Compound	Space group	Case	measured	Functional	Remark	Result
BOF	Pca2_1	-	-	r2SCAN+D4	-	calculated density 2.75 g cm⁻³; decomposition energy (negative if stable) -15 meV/atom
Ba2OBr2	Ibam	-	-	r²SCAN	-	r2SCAN electronic dielectric constant 3.25
LaScO3	R3c	-	-	r²SCAN	-	net magnetic moment μ 0.00 Bohr magnetons per atom
CaLaH5	P4/mmm	element: H, temperature: 600, vacancies: 2	-	PET-MAD, by classical dynamics	-	log10 H self-diffusivity (or upper limit) in MD simulations with a universal machine-learned force field at T = 600 K and 2% H-site vacancy concentration -5.60 cm²/s; base-10 logarithm of the hydrogen ion conductivity (or its upper limit) at 600 K with 2% vacancies on the hydrogen sublattice from molecular dynamics using a universal machine-learning potential -0.17 S/cm; Arrhenius barrier E_act for H diffusion at a vacancy fraction of 2% on H sites, by MD with a universal ML force field 0.36 eV
Si: the Si(001) surface with 2 P and 2 H added, structure 4b534b	-	-	-	PBEsol	-	E_rel (start = 0) 0.46 eV
SiO2: α-quartz with 1 N and 2 Si added, and 1 O removed, in charge state −1, structure cc70b4	-	-	-	PBEsol	-	E_rel (start = 0) -6.14 eV
LaRhAs	I4_1md	-	volume = 21.84 Å³/atom (diffraction)	GGA-PBE	-	atomic volume 22.3 Å³ per atom
BAs, doped with 10^19.75 cm⁻³ Be, grown at 800 °C with anion share 1	-	-	-	r2SCAN	an upper limit	log10 of the number of compensating elementary charges per cm³ 12
Ba2CuHgO5	P4/mmm	-	-	r²SCAN	-	formation energy per atom -1.53 eV per atom
NdNiRuSbAs	P4/nmm	-	-	r²SCAN	-	calculated density 8.83 g cm⁻³; decomposition energy (negative if stable) 49 meV/atom; density of states at the Fermi level 0.61 per eV per atom
BaZnF4	Cmc2_1	-	-	r2SCAN+rVV10	-	net magnetic moment μ 0.00 Bohr magnetons per atom
CsCl-type CoGa	-	-	-	r²SCAN	-	maximum local magnetic moment 0.72 Bohr magnetons; volume magnetization μ0M 0.00 T; modulus of the electron spin polarization P(EF) 0.0 %; E(lowest non-FM order) − E(FM) -39 meV per magnetic atom